Simulation summary

r2SCAN+rVV10 predicts that Sc2InGaO6 in R3 has a theoretical smallest direct gap of 3.886 eV.
HSE06@PBE gives lithium lutetium aluminum selenide (LiLu4AlSe8) in F-43m, no. 216 (-1.2% (110) biaxial strain) a theoretical smallest direct gap of 1.390 eV.
optB88-vdW gives potassium tantalum niobium oxide (K2TaNbO6) in Pm, no. 6 (-0.75% (001) biaxial strain) a theoretical smallest direct gap of 2.553 eV.
DFT-PBEsol predicts that hafnium tin oxide (HfSn3O8) in P-4m2, no. 115 has a theoretical smallest direct gap of 1.113 eV.
WC predicts that CsBr in Fm-3m (on the lattice of RbBr) has a theoretical smallest direct gap of 4.712 eV. Experiment gives unstrained CsBr (Pm-3m) a band gap of 7.18 eV.
vdW-DF-cx predicts that ordered Sc0.5In0.5N in R-3m, no. 166 has a theoretical smallest direct gap of 1.376 eV.
DFT (LDA) gives magnesium cadmium zinc oxide (MgCdZnO3) in Cm, no. 8 (+1% (001) biaxial strain) a theoretical smallest direct gap of 0.667 eV.
DFT (LDA) gives ordered Zr0.75Ti0.25S2 in Pmm2, no. 25 a theoretical smallest direct gap of 0.531 eV.
HSE06@PBE predicts that yttrium thallium bromide (YTlBr4) in Cmmm, no. 65 (+1.5% axial strain in the [001] direction) has a theoretical smallest direct gap of 4.006 eV.
revTPSS gives hafnium tin oxide (HfSnO4) in Cmmm, no. 65 (-0.5% axial strain in the [001] direction) a theoretical smallest direct gap of 2.278 eV.
DFT-PBE gives gamma-Si3N4 a theoretical smallest direct gap of 3.421 eV. When it is measured, the band gap is 4.8 eV (cubic spinel, powder, soft X-ray absorption and emission spectroscopy).
GW (G₀W₀@PBE) gives Zn3SSeTe in P3m1 (-1.5% biaxial strain in the (0001) plane) a theoretical smallest direct gap of 0.781 eV.
BLYP gives GeO2 in I-4m2, no. 119 a theoretical smallest direct gap of 3.386 eV. Measurements on GeO2 (rutile, P42/mnm) find a band gap of 4.6 eV.
DFT-PBE gives lead tin titanium oxide (Pb2SnTiO6) in P4/mmm, no. 123 a theoretical smallest direct gap of 1.739 eV.
HSE06@PBE predicts that cubic BaSnO3 in Pm-3m has a theoretical smallest direct gap of 3.055 eV. In experiments on it, the smallest direct gap is 3.5 eV (single crystal, onset of direct absorption, approximate, ellipsometry).
GW (G₀W₀@PBE) predicts that lanthanum bismuth sulfide (LaBiS3) in P3m1, no. 156 (same cell size and shape as LaYS3) has a theoretical smallest direct gap of 2.059 eV.